{"compound": "FeCoNi", "space_group": "I4mm, no. 107", "method": "MACE-MPA-0 (machine-learned potential)", "shear modulus (Hill average) [GPa]": 71.91, "Young's modulus (Hill average) [GPa]": 189.4, "elastic constant C11 [GPa]": 299.2, "elastic constant C12 [GPa]": 70.55, "elastic constant C13 [GPa]": 141.7, "elastic constant C33 [GPa]": 251.8, "experimental value": "FeCoNi (alloy, Fm-3m): shear modulus 65 GPa (isotropic average from single-crystal sound velocities), Young's modulus 174 GPa (isotropic average from single-crystal sound velocities)"}
{"compound": "Ba₅Bi₂OSe", "space_group": "P4/mmm, no. 123", "method": "MACE-MPA-0 (machine-learned potential)", "shear modulus (Hill average) [GPa]": 17.32, "Young's modulus (Hill average) [GPa]": 43.51, "elastic constant C11 [GPa]": 56.45, "elastic constant C12 [GPa]": 17.73, "elastic constant C13 [GPa]": 16.02, "elastic constant C33 [GPa]": 55.18}
{"compound": "Fe2AlGe", "space_group": "P4/mmm", "method": "PET-OMat-S (machine-learned potential)", "shear modulus (Hill average) [GPa]": 91.17, "Young's modulus (Hill average) [GPa]": 233.2, "elastic constant C11 [GPa]": 307.0, "elastic constant C12 [GPa]": 98.81, "elastic constant C13 [GPa]": 124.0, "elastic constant C33 [GPa]": 274.1}
{"compound": "YMoC₂", "space_group": "P6₃/mmc, no. 194", "method": "PET-MAD-S 1.6 (machine-learned potential)", "shear modulus (Hill average) [GPa]": 137.5, "Young's modulus (Hill average) [GPa]": 339.0, "elastic constant C11 [GPa]": 380.9, "elastic constant C12 [GPa]": 121.7, "elastic constant C13 [GPa]": 126.6, "elastic constant C33 [GPa]": 393.5}
{"compound": "RbAgZrF₆", "space_group": "P312, no. 149", "method": "PET-MAD-S 1.6 (machine-learned potential)", "shear modulus (Hill average) [GPa]": 6.74, "Young's modulus (Hill average) [GPa]": 18.45, "elastic constant C11 [GPa]": 40.25, "elastic constant C12 [GPa]": 31.46, "elastic constant C13 [GPa]": 16.52, "elastic constant C33 [GPa]": 22.98}
{"compound": "In₂Al₂PSb₃", "space_group": "R3m, no. 160", "method": "PET-OMAD-S (machine-learned potential)", "shear modulus (Hill average) [GPa]": 21.89, "Young's modulus (Hill average) [GPa]": 57.35, "elastic constant C11 [GPa]": 80.09, "elastic constant C12 [GPa]": 34.42, "elastic constant C13 [GPa]": 31.68, "elastic constant C33 [GPa]": 97.90}
{"compound": "Pb₂Si₃Ge₅", "space_group": "R3m, no. 160", "method": "PET-OMAD-S (machine-learned potential)", "shear modulus (Hill average) [GPa]": 21.74, "Young's modulus (Hill average) [GPa]": 57.67, "elastic constant C11 [GPa]": 87.76, "elastic constant C12 [GPa]": 38.01, "elastic constant C13 [GPa]": 36.10, "elastic constant C33 [GPa]": 104.1}
{"compound": "InGa₄AsBi₄", "space_group": "R3m, no. 160", "method": "PET-OMat-S (machine-learned potential)", "shear modulus (Hill average) [GPa]": 17.35, "Young's modulus (Hill average) [GPa]": 44.70, "elastic constant C11 [GPa]": 60.01, "elastic constant C12 [GPa]": 23.76, "elastic constant C13 [GPa]": 20.06, "elastic constant C33 [GPa]": 68.90}
{"compound": "Sc₂Au₂CdCu", "space_group": "I4/mmm, no. 139", "method": "PET-MAD-S 1.6 (machine-learned potential)", "shear modulus (Hill average) [GPa]": 35.86, "Young's modulus (Hill average) [GPa]": 96.14, "elastic constant C11 [GPa]": 181.8, "elastic constant C12 [GPa]": 39.16, "elastic constant C13 [GPa]": 72.33, "elastic constant C33 [GPa]": 176.7}
{"compound": "gallium orthoarsenate", "space_group": "I4̄, no. 82", "method": "PET-OMat-S (machine-learned potential)", "shear modulus (Hill average) [GPa]": 17.47, "Young's modulus (Hill average) [GPa]": 42.32, "elastic constant C11 [GPa]": 50.90, "elastic constant C12 [GPa]": -2.15, "elastic constant C13 [GPa]": 21.00, "elastic constant C33 [GPa]": 43.00}
{"compound": "In3Al2P2As3", "space_group": "R3m", "method": "PET-OMat-S+D3(BJ) (machine-learned potential)", "shear modulus (Hill average) [GPa]": 31.68, "Young's modulus (Hill average) [GPa]": 81.70, "elastic constant C11 [GPa]": 111.9, "elastic constant C12 [GPa]": 43.52, "elastic constant C13 [GPa]": 36.22, "elastic constant C33 [GPa]": 126.2}
{"compound": "HfTiCu", "space_group": "I4mm, no. 107", "method": "PET-MAD-S 1.6 (machine-learned potential)", "shear modulus (Hill average) [GPa]": 51.88, "Young's modulus (Hill average) [GPa]": 134.8, "elastic constant C11 [GPa]": 172.3, "elastic constant C12 [GPa]": 63.28, "elastic constant C13 [GPa]": 98.12, "elastic constant C33 [GPa]": 144.2}
{"compound": "CuAgSn", "space_group": "R-3m", "method": "PET-MAD-S 1.6 (machine-learned potential)", "shear modulus (Hill average) [GPa]": 21.96, "Young's modulus (Hill average) [GPa]": 60.29, "elastic constant C11 [GPa]": 130.4, "elastic constant C12 [GPa]": 63.08, "elastic constant C13 [GPa]": 51.39, "elastic constant C33 [GPa]": 120.2}
{"compound": "MoCo₂B₂", "space_group": "I4/mmm, no. 139", "method": "PET-OMat-S (machine-learned potential)", "shear modulus (Hill average) [GPa]": 153.9, "Young's modulus (Hill average) [GPa]": 390.4, "elastic constant C11 [GPa]": 410.8, "elastic constant C12 [GPa]": 226.6, "elastic constant C13 [GPa]": 182.3, "elastic constant C33 [GPa]": 525.2}
{"compound": "Pb₄CdTe₅", "space_group": "I4/m, no. 87", "method": "PET-OMat-S (machine-learned potential)", "shear modulus (Hill average) [GPa]": 17.23, "Young's modulus (Hill average) [GPa]": 45.19, "elastic constant C11 [GPa]": 73.59, "elastic constant C12 [GPa]": 34.98, "elastic constant C13 [GPa]": 14.04, "elastic constant C33 [GPa]": 86.52}
{"compound": "AgAlTe2", "space_group": "P-4m2", "method": "PET-OMat-S (machine-learned potential)", "shear modulus (Hill average) [GPa]": 15.77, "Young's modulus (Hill average) [GPa]": 42.11, "elastic constant C11 [GPa]": 69.21, "elastic constant C12 [GPa]": 22.55, "elastic constant C13 [GPa]": 35.44, "elastic constant C33 [GPa]": 58.93}
{"compound": "BeCd₃S₂Te₂", "space_group": "Fmm2, no. 42", "method": "PET-OMAD-S (machine-learned potential)", "shear modulus (Hill average) [GPa]": 19.53, "Young's modulus (Hill average) [GPa]": 52.18, "Poisson's ratio (Hill average)": 0.336, "longitudinal speed of sound in a polycrystal [km/s]": 3.844, "transverse speed of sound in a polycrystal [km/s]": 1.912, "elastic Debye temperature [K]": 216.0}
{"compound": "Cd₂PCl₂", "space_group": "C2/m, no. 12", "method": "MACE-MPA-0 (machine-learned potential)", "remark": "doubtful: it relaxed to a cell whose proportions differ from the given one's by over 8%", "shear modulus (Hill average) [GPa]": 11.26, "Young's modulus (Hill average) [GPa]": 30.15, "Poisson's ratio (Hill average)": 0.339, "longitudinal speed of sound in a polycrystal [km/s]": 3.339, "transverse speed of sound in a polycrystal [km/s]": 1.647, "elastic Debye temperature [K]": 185.5}
{"compound": "GeSi₄C₅", "space_group": "Imm2, no. 44", "method": "PET-OMAD-S (machine-learned potential)", "shear modulus (Hill average) [GPa]": 165.0, "Young's modulus (Hill average) [GPa]": 390.6, "Poisson's ratio (Hill average)": 0.183, "Vickers hardness (empirical estimate) [GPa]": 24.92, "longitudinal speed of sound in a polycrystal [km/s]": 10.55, "transverse speed of sound in a polycrystal [km/s]": 6.570}
{"compound": "AuSbO4", "space_group": "I-4", "method": "PET-MAD-S 1.6 (machine-learned potential)", "shear modulus (Hill average) [GPa]": 15.42, "Young's modulus (Hill average) [GPa]": 41.56, "elastic constant C11 [GPa]": 126.3, "elastic constant C12 [GPa]": -22.86, "elastic constant C13 [GPa]": 35.84, "elastic constant C33 [GPa]": 59.70}
{"compound": "Ta₂ZrSi₃C₆", "space_group": "P3m1, no. 156", "method": "MACE-MPA-0 (machine-learned potential)", "remark": "doubtful: the cell is unstable against strain in DFT", "shear modulus (Hill average) [GPa]": 44.31, "Young's modulus (Hill average) [GPa]": 122.1, "elastic constant C11 [GPa]": 268.6, "elastic constant C12 [GPa]": 111.1, "elastic constant C13 [GPa]": 108.7, "elastic constant C33 [GPa]": 311.5}
{"compound": "V₂WSi₂", "space_group": "P4/mbm, no. 127", "method": "PBEsol", "shear modulus (Hill average) [GPa]": 119.9, "Young's modulus (Hill average) [GPa]": 305.1, "elastic constant C11 [GPa]": 396.9, "elastic constant C12 [GPa]": 187.6, "elastic constant C13 [GPa]": 145.1, "elastic constant C33 [GPa]": 296.9}
{"compound": "MgZnAl₄O₈", "space_group": "R3m, no. 160", "method": "PBEsol", "shear modulus (Hill average) [GPa]": 106.7, "Young's modulus (Hill average) [GPa]": 271.3, "elastic constant C11 [GPa]": 367.8, "elastic constant C12 [GPa]": 123.8, "elastic constant C13 [GPa]": 105.0}
{"compound": "CsLi₂SeCl", "space_group": "I4mm, no. 107", "method": "PBEsol", "shear modulus (Hill average) [GPa]": 11.58, "Young's modulus (Hill average) [GPa]": 28.77, "elastic constant C11 [GPa]": 44.40, "elastic constant C12 [GPa]": 5.56, "elastic constant C13 [GPa]": 11.42}